Calculated properties

LDA gives a (100)-oriented tetragonal Ti₂PtNi₂ surface in P4/mbm (film 13.4 angstroms in thickness) a computed band-gap energy of 0.00 eV.
GGA-PBEsol predicts that a (101)-oriented tetragonal CuAl₅ surface in P4/mmm (film 8.2 angstroms in thickness) has a DOS near E_F (about ±0.2 eV) of 0.365 states/eV per atom.
MACE-MPA-0 (machine-learned potential) gives the Cl_S defect in tetragonal Li₂CuAsS₄ in I-42m (sublattice concentration 1/20) a substitution energy of -1.01 eV.
r²SCAN predicts that tetragonal Ba₂Sr₄MgIn in P4mm (remark: doubtful) has an alloy formation enthalpy from the P4mm parent compounds BaSr₂Mg and BaSr₂In of -4.909 meV atom⁻¹.
GGA-PBEsol gives a (100)-oriented tetragonal SrCuMnGe₂ surface in I-4m2 (film 6.3 angstroms in thickness) a computed band-gap energy of 0.00 eV.
HSE predicts that orthorhombic ordered Al₀.₅In₁.₅O₃ in Imm2 has an E_f of -1.76 eV per atom.
MS0 predicts that the Ti_Sc defect in tetragonal Sc₂CdSe₄ in I4₁/amd (sublattice concentration 1/8) (remark: doubtful: it includes the strain energy of another functional's geometry) has a substitution energy of 1.64 eV.
GGA-PBEsol predicts that cubic Ta₂MnFe in Fm-3m has a magnetic moment of 0.20 μ_B/atom.
GGA-PBEsol predicts that the Vac_Pt⁰ defect in orthorhombic ordered PtGe₀.₅Sn₀.₅ in Pmmn (simulation box of 32 atoms) has a DOS near E_F (about ±0.4 eV) of 0.391 states/eV per atom.
r²SCAN predicts that the Re_Nb defect in D022 niobium trialuminide in I4/mmm (sublattice concentration 1/9) has a DOS near E_F (about ±0.4 eV) of 0.213 states/eV per atom.
r²SCAN gives trigonal Sc₃Pd₂Al₃Si in P31m a DOS near E_F (about ±0.4 eV) of 0.444 states/eV per atom.
vdW-DF-cx gives a (110)-oriented monoclinic Nb₃CN₂ surface in P2₁ (film 8.8 angstroms in thickness) (remark: doubtful: it includes the strain energy of another functional's geometry) a surface energy of 3.38 J/m2.
r²SCAN+D3(BJ)-ATM predicts that trigonal CdHgSSe in P3m1 has an E_f of -0.51 eV per atom.
GGA-PBEsol gives a (11-20)-oriented rhombohedral Ba₂PtPdGa₆ surface in R-3m (film 6.5 angstroms in thickness) a WF of 3.72 eV.
HSE predicts that the Nᵢ⁰ defect in tetragonal MgIn₅Se₈ in I-4m2 (simulation box of 28 atoms) has a DOS near E_F (about ±0.4 eV) of 0.114 states/eV per atom.
r²SCAN predicts that the (11-20) surface of trigonal NiAl (nickel monoaluminide) in P3m1 (film 4.1 angstroms in thickness) has a computed band-gap energy of 0.00 eV. In experiments on bulk NiAl (CsCl structure, Pm-3m), the band gap is 0 eV (metallic, no gap).
r²SCAN+D3(BJ) gives the Vac_Sc⁰ defect (site 1 of 2) in rhombohedral Sc₂GeSe₄ in R3m (simulation box of 28 atoms) a mean outward displacement of first-shell atoms from the defect site of 0.086 Å and a maximum displacement of a host atom from its unrelaxed position of 0.198 Å.
OFR2 predicts that orthorhombic Mg₂Ag₂BiSb in Imma (remark: doubtful: it includes the strain energy of another functional's geometry) has an E_f of -0.15 eV per atom.
LDA predicts that a slab cut parallel to the (101) plane of Mg₂Pt₄Pd₂B (~9 Å slab cut parallel to the {111} planes of the cubic parent structure) has a WF of 5.33 eV.
r²SCAN50 predicts that substitutional vanadium on the silicon site in monoclinic Cu₂SiS₃ (12.5% V doping) has a computed largest energy gap near the Fermi level of 3.763 eV, a computed energy gap between occupied and unoccupied states of 3.763 eV, a net spin magnetic moment per cell of 1 Bohr magnetons and a maximum spin magnetic moment on a single atom of 1.183 Bohr magnetons. Experiment gives undoped Cu2SiS3 (Cc) a band gap of 2.56 eV (powder).
GGA-PBEsol gives tetragonal YbNi₂P₂ in I4/mmm a DOS near E_F (about ±0.2 eV) of 0.848 states/eV per atom.
GGA-PBEsol gives monoclinic GaAlS₂Se in Cm an E_f of -0.81 eV per atom.
PET-OMat-S (machine-learned potential) gives tetragonal TaNi₅PdAl in P4/mmm an alloy formation enthalpy from the P4/mmm parent compounds TaPd₆Al and TaNi₆Al of 56.14 meV atom⁻¹.
r²SCAN+SOC predicts that tetragonal TaCuZn₂ in P4mm has a DOS near E_F (about ±0.4 eV) of 0.382 states/eV per atom.
r²SCAN gives a slab cut parallel to the (10-10) plane of RhPdAs (approximately 11 Å thick, indexed in the unit cell of the ordered structure) a WF of 4.70 eV.
PET-OMat-S (machine-learned potential) gives a (100)-oriented tetragonal EuFCl surface in P4/nmm (film 8.0 angstroms in thickness) a surface energy of 0.36 J/m2.
r²SCAN predicts that a (110)-oriented cubic YbHg surface in Pm-3m (film 13.0 angstroms in thickness) (remark: doubtful) has a DOS near E_F (about ±0.2 eV) of 2.051 states/eV per atom.
HSE06+D3(BJ) gives monoclinic Nb₃Mo₉S₆As₂Se₁₆ in Cm (widely separated impurity pair) (remark: doubtful: it includes the strain energy of another functional's geometry) a pair interaction energy (negative = attractive) of -0.044 eV.
GGA-PBEsol gives the B_Si defect in scheelite-type zirconium orthosilicate (sublattice concentration 1/10) a net spin magnetic moment per cell of 1 Bohr magnetons and a maximum spin magnetic moment on a single atom of 0.112 Bohr magnetons.
BEEF-vdW predicts that the Hᵢ⁰ defect in trigonal ordered PtS₀.₂₅Se₁.₇₅ in P3m1 (36-atom simulation cell, with respect to the elemental phases) (remark: doubtful: it includes the strain energy of another functional's geometry) has a ΔE_f of 0.93 eV.
SevenNet-l3i5 (machine-learned potential) predicts that a (0001)-oriented rhombohedral samarium oxyfluoride surface (film 6.4 angstroms in thickness) has a surface energy of 0.93 J/m2.
AM05 gives the Cu_Te⁰ defect in hexagonal Sc₆CuTe₂ in P-62m (simulation box of 27 atoms) a DOS near E_F (about ±0.4 eV) of 1.289 states/eV per atom.